{"compound": "LiRuZn2", "space_group": "#225", "system": "neutral Ru on the Li site, supercell size: 32 atoms", "method": "r2SCAN+SOC", "near-Fermi-level density of states (DOS, window half-width ≈ 0.4 eV) [states/eV per atom]": 0.558}
{"compound": "ZnSiO3", "space_group": "#12", "method": "HSE06@PBE", "computed minimum direct band gap [eV]": 4.822}
{"compound": "NiPdSi2(100) surface", "space_group": "#31", "system": "10.2-Å-thick slab", "method": "GGA-PBEsol", "near-Fermi-level density of states (DOS, window half-width ≈ 0.2 eV) [states/eV per atom]": 0.366}
{"compound": "GaAlN2(11-20) surface", "space_group": "#156", "system": "9.4-Å-thick slab", "method": "PBEsol+D3", "remark": "doubtful: it includes the strain energy of another functional's geometry", "surface energy γ [J/m2]": 2.5}
{"compound": "HfZr3O8", "space_group": "Pmm2", "system": "Bi substituting for Zr (site 1 of 2), 1 in 6", "method": "RPBE", "total magnetic moment per cell [μ_B]": 0.969, "largest local magnetic moment (spin contribution) [μ_B]": 0.142}
{"compound": "Sc3AlIn2N6(100) surface", "space_group": "#12", "system": "14.1-Å-thick slab", "method": "GGA-PBE", "IP [eV]": 3.6}
{"compound": "In2GaP3", "space_group": "P3m1", "system": "(11-20) surface, 8.1 Å film", "method": "r²SCAN", "surface energy γ [J/m2]": 0.7}
{"compound": "TaMoTe4", "space_group": "#187", "method": "r2SCAN+rVV10", "remark": "doubtful: the average over energy may be far from the value at the Fermi level itself, and can even change the other way", "near-Fermi-level density of states (DOS, window half-width ≈ 0.4 eV) [states/eV per atom]": 0.405}
{"compound": "LiCuS2(100) surface", "space_group": "#58", "system": "11.7-Å-thick slab", "method": "HSEsol", "conduction band minimum below the vacuum level [eV]": 5.3}
{"compound": "PdAg2ZnAl4", "space_group": "Amm2", "method": "GGA-PBEsol", "mean atomic volume [Å³ per atom]": 16}
{"compound": "NiCuIn2", "space_group": "P4/mmm", "method": "DFT-LDA", "near-Fermi-level density of states (DOS, window half-width ≈ 0.4 eV) [states/eV per atom]": 0.330}
{"compound": "NaCl(001) surface", "system": "14.0-Å-thick slab", "method": "SCAN", "conduction band minimum below the vacuum level [eV]": 1.1, "observed": "NaCl (Fm-3m): electron affinity 0.5 eV"}
{"compound": "NbWSSe3", "space_group": "#25", "system": "neutral W on the S site, supercell size: 24 atoms", "method": "r2SCAN+rVV10", "remark": "doubtful: the cells may differ in a second way, such as a distortion that only some of them made, so their differences needn't come from the stated change", "near-Fermi-level density of states (DOS, window half-width ≈ 0.4 eV) [states/eV per atom]": 0.342}
{"compound": "rhombohedral NaNbO3", "space_group": "#161", "method": "GGA-PBEsol", "a [Å]": 5.489, "length of lattice vector c [Å]": 13.70, "density [g/cm3]": 4.568, "⟨d_NN⟩ [Å]": 1.998, "average distance between Nb and its 6 nearest neighbours [Å]": 1.992, "observed": "a = 5.486, c = 13.73 Å (84 K, diffraction); NaNbO3 (orthorhombic, Pbcm): density 4.55 g/cm³"}
{"compound": "Al4Sb2AsBi", "space_group": "#121", "method": "PET-OMAD-S (machine-learned potential)", "formation energy [eV/atom]": -0.1}
{"compound": "Pb3ZrHfSnO9", "space_group": "#6", "method": "MACE-MPA-0 (machine-learned potential)", "formation energy [eV/atom]": -2.3}
{"compound": "Zn3S2Se", "space_group": "#146", "system": "Cu at the Zn position (site 4 of 4), 1 of 12 replaced", "method": "GGA-PBEsol", "energy of substitution [eV]": 1.6}
{"compound": "MgAgAs-type ScAuSn", "method": "GGA-PBEsol", "a [Å]": 6.417, "observed": "a = 6.419 Å (MgAgAs type)"}
{"compound": "CrFeO3", "space_group": "#148", "system": "Pt at the Cr position, 1 of 8 replaced", "method": "GGA-PBEsol", "a [Å]": 4.982, "length of lattice vector c [Å]": 13.61, "doped-site bond distance d_avg, averaged over the 6 nearest neighbours [Å]": 2.021, "change in cell volume per atom [%]": 1.644}
{"compound": "MoReS2Se2", "space_group": "#8", "system": "two-dimensional crystal, 1-layer", "method": "PBE+rVV10L", "near-Fermi-level density of states (DOS, window half-width ≈ 0.2 eV) [states/eV per atom]": 0.480}
{"compound": "WSSe", "space_group": "#164", "system": "two-dimensional crystal, number of layers: 3", "method": "HSE06@PBE", "remark": "doubtful", "IP [eV]": 5.4}
{"compound": "SnO", "space_group": "Pmn21", "method": "PBE+D3(BJ)", "density [g/cm3]": 6.004, "⟨d_NN⟩ [Å]": 2.153, "mean layer spacing [Å]": 5.728, "observed": "SnO (P4/nmm): density 6.4465 g/cm³ (273 K, specific gravity, calcined at 300 C)"}
{"compound": "Ba3As2O8", "space_group": "#166", "method": "SevenNet-0 (machine-learned potential)", "mean atomic volume [Å³ per atom]": 17, "observed": "volume 15.63 Å³/atom (diffraction)"}
{"compound": "InGaAl2P4(11-20) surface", "space_group": "#160", "system": "9.8-Å-thick slab", "method": "GGA-PBE", "computed minimum direct band gap [eV]": 1.321}
{"compound": "Cd4STe2Se", "space_group": "#25", "method": "revPBE", "computed width of the largest electronic gap close to E_F [eV]": 0.496, "computed energy gap between occupied and unoccupied states [eV]": 0.496}
{"compound": "Sb4Se3Te3", "space_group": "C2/m", "system": "(010) surface, 8.3 Å film", "method": "GGA-PBEsol", "⟨d_NN⟩ [Å]": 2.682, "slab thickness between the outermost nuclei [Å]": 8.077, "closest atom–atom distance [Å]": 2.566}
{"compound": "SbBr3", "space_group": "#12", "system": "two-dimensional crystal, 1-layer", "method": "HSE06@PBE", "computed minimum direct band gap [eV]": 3.409}
{"compound": "baddeleyite-type TaNO(001) surface", "system": "5.2-Å-thick slab", "method": "r²SCAN", "conduction band minimum below the vacuum level [eV]": 4.5}
{"compound": "MoAl12(001) surface", "space_group": "#204", "system": "3.8-Å-thick slab", "method": "SevenNet-0 (machine-learned potential)", "surface energy γ [J/m2]": 1.1}
{"compound": "Nb2P2SeS", "space_group": "#5", "method": "r²SCAN", "remark": "doubtful: the average over energy may be far from the value at the Fermi level itself, and can even change the other way", "near-Fermi-level density of states (DOS, window half-width ≈ 0.4 eV) [states/eV per atom]": 0.455}
{"compound": "Cd4Hg2S3Se3", "space_group": "#156", "system": "neutral Hg on the Cd site (site 2 of 4), 36-atom supercell, elemental reference states", "method": "SevenNet-l3i5+D3(BJ) (machine-learned potential)", "energy of formation [eV]": 0.8}
{"compound": "Al4AsP3", "space_group": "#215", "method": "revPBE+D3(BJ)", "remark": "doubtful", "low-frequency dielectric constant": 10}